First-principles data

Compound  Space group  Case  Theory  Remark  Result  expt.
hexagonal close-packed Al  -  +1.6% uniaxial strain along [0001], other dimensions held  GW (G0W0 from PBEsol)  -  calculated band gap 0.00 eV  unstrained Al (Fm-3m): band gap 0 eV (a metal, no gap)
cubic MnSrCs2I6  Fm-3m  -  LDA  -  calculated band gap 1.54 eV  -
L12 Ni3Ge  Pm-3m  -3% biaxial strain in the (111) plane  LDA  -  lowest optical phonon frequency at Γ (imaginary shown as negative) 169.6 cm^-1  -
tetragonal Rh4Cr  I4/m  +1% uniaxial strain along [100], other dimensions held  MGGAC  -  electronic density of states near the Fermi level (within about 0.2 eV) 0.972 states/eV per atom; spin polarization near the Fermi level 23.33 %; largest on-site spin moment 3.099 μB  -
tetragonal Pd2La2O5  P42/m  -  PBEsol  -  low-frequency dielectric constant 18.7  -
tetragonal Rh3Ti2Y  P4/mmm  -  r2SCAN  doubtful: two programs disagree under PBEsol  Drude ħω_p (c-axis component) 1.320 eV  -
orthorhombic AlGa2In2P5  Imm2  -  HSE06  -  V/N 22.4 Å3/atom  -
NiZnGaAl  F-43m  -  HSE06  doubtful: it includes the strain energy of another functional's geometry  formation energy per atom -0.08 eV per atom  -
tetragonal NiRh2Ti  P4/mmm  -  PBEsol  without LO-TO splitting  maximum zone-center phonon frequency (no LO-TO splitting) 250 cm^-1  -
tetragonal SnSc2Mg  P4/mmm  -  PET-OMAD-S (machine-learned potential)  -  formation energy per atom -0.47 eV per atom  -
AlB2-type VB2  P6/mmm  -  PBEsol  -  V/N 7.7 Å3/atom  volume 7.82 Å³/atom (diffraction)
monoclinic Y4Te3S4  C2/m  +1.2% shear strain between [100] and [010]  HSE06  -  calculated band gap 2.16 eV  -
HfMoZrCN2  Cmcm  -  PBEsol+DMFT  -  long-time d-shell moment in the paramagnet (maximum over sites) 0.530 μB; largest instantaneous d-shell moment m_inst 1.786 μB; ratio of the quasiparticle effective mass to the band mass 1.383  -
orthorhombic AlFeCr2  Pmmm  -  LDA (VWN)  -  net spin moment 0.00 μB per atom  -
triclinic SnCoCl5F  P1  -  r2SCAN  -  effective mass of electrons 2.66 m_0  -
trigonal Bi4Sb2S3  P-3m1  +0.75% biaxial strain in the (0001) plane  PET-OMat-S+D3(BJ) (machine-learned potential)  -  strain energy per atom 0.607 meV atom⁻¹; mean in-plane stress σ∥ (positive = tensile) 0.425 GPa  -
Al6PAs3Sb2  P-4m2  -  PET-OMat-S (machine-learned potential)  -  V/N 25.1 Å3/atom  -
Na2HgSnSe4  I-4  -  N12  -  effective mass of electrons 0.21 m_0  -
NiSi  Pmmn  -  r2SCAN  -  ρ 6.426 g/cm3; average nearest-neighbor distance ⟨dNN⟩ 2.351 angstrom; lattice constant a 2.669 angstrom; lattice constant b 4.248 angstrom; unit cell dimension c 3.956 angstrom; average of the 12 shortest interatomic distances from the Si site 2.523 angstrom  a = 3.027 Å (powder XRD, on the paper's own axes); NiSi (B31 (MnP type), Pnma): density 5.86 g/cm³
Li6H5F  C2/m  -  PBEsol  doubtful  directional harmonic mean hole mass ⟨1/mh*⟩⁻¹ 0.721 m_0  -
TaPt3  Pm-3m  -  SevenNet-l3i5 (machine-learned potential)  -  V/N 16.0 Å3/atom  TaPt3 (Pmmn): volume 15.39 Å³/atom (diffraction)
monoclinic ordered Si0.5Sn0.25Ge0.25  Cc  -2% uniaxial strain along [001]  HSEsol  -  calculated band gap 0.69 eV  -
MgAl2SeS3  Cm  -  PBEsol  -  transverse sound velocity vt of the polycrystalline aggregate 2.811 km s⁻¹; Debye temperature from elastic wave velocities 332.0 K  -
tetragonal VTaC2  P4/mmm  -  BEEF-vdW  -  V/N 10.3 Å3/atom  -
orthorhombic AlGaInSc  Pmmm  -  r2SCAN+SOC  -  formation energy per atom -0.42 eV per atom  -
tetragonal SnInRu2  P4/mmm  -  PBEsol  -  single-crystal elastic constant C33 303.5 GPa; single-crystal elastic constant C44 93.64 GPa; Drude ħω_p (rms average over x, y and z) 5.562 eV; Drude ħω_p (ab-plane component) 5.532 eV; Drude ħω_p (c-axis component) 5.622 eV; product of resistivity and electron mean free path, averaged over directions 12.05 10⁻¹⁶ Ω m²  -
A15 PtTi3  -  +2% biaxial strain in the (111) plane  PBEsol  -  V/N 15.7 Å3/atom  unstrained PtTi3 (Pm-3n): volume 15.91 Å³/atom (diffraction)
tetragonal InCu5Sb  P4/mmm  -  PET-OMat-S (machine-learned potential)  without LO-TO splitting  maximum zone-center phonon frequency (no LO-TO splitting) 195 cm^-1  -
trigonal Zn2CaBaGe2  P-3m1  -  HSE06  -  V/N 24.7 Å3/atom  -
Pd2PtSn  P4/mmm  -4.5% biaxial strain in the (001) plane, other dimensions held  HSE06  -  lowest optical phonon frequency at Γ (imaginary shown as negative) 109.6 cm^-1  -
orthorhombic BiAuCsRb  Ama2  -  r2SCAN  -  effective mass of electrons 0.23 m_0  -
monoclinic Tl3K2CsI6  Cm  -  PBEsol  -  V/N 44.1 Å3/atom  -